DFT results

* Hg<sub>5</sub>Te<sub>4</sub>S in #44: r2SCAN+rVV10 volume 32.7 Å³ per atom
* Ti3P-type Ta<sub>3</sub>Ge: OFR2 volume 17.0 Å³ per atom
* Sr<sub>6</sub>YAl(BO<sub>3</sub>)<sub>6</sub> in #148: DFT (r2SCAN) volume 12.1 Å³ per atom
* Gd2Os in I4/mmm: DFT (r2SCAN) volume 26.1 Å³ per atom
* In6S7 in P21/m: DFT (r2SCAN) volume 23.4 Å³ per atom [experiment: volume 22.86 Å³/atom (diffraction)]
* Ba<sub>2</sub>ZnO<sub>3</sub> in #15: DFT (r2SCAN) volume 17.4 Å³ per atom [experiment: volume 17.36 Å³/atom (diffraction)]
* Ba<sub>2</sub>CdSe<sub>3</sub> in #62: DFT-PBEsol volume 30.2 Å³ per atom [experiment: volume 30.79 Å³/atom (diffraction)]
* BaAu<sub>2</sub>S<sub>2</sub> in #141: r2SCANh volume 27.1 Å³ per atom [experiment: volume 26.10 Å³/atom (293 K, diffraction)]
* Nb2C in Pnma: DFT (r2SCAN) volume 14.1 Å³ per atom
* Mg<sub>4</sub>VO<sub>5</sub> in #87: DFT (r2SCAN) volume 9.5 Å³ per atom
* zircon-type ScAsO<sub>4</sub> in #141: r2SCAN+rVV10 volume 11.4 Å³ per atom
* epsilon-FeSi in P213: DFT (r2SCAN) volume 11.0 Å³ per atom
* Ge3Se4 in P-1: r2SCAN+rVV10 volume 25.4 Å³ per atom
* Cd<sub>4</sub>Ta<sub>2</sub>O<sub>9</sub> in #165: DFT (r2SCAN) volume 13.0 Å³ per atom
* Ir<sub>31</sub>Ge in #221, no spin: DFT (r2SCAN) volume 14.2 Å³ per atom
* beta-SnS in #63: r2SCAN+rVV10 volume 23.9 Å³ per atom [experiment: SnS (Pnma): volume 24.31 Å³/atom (diffraction)]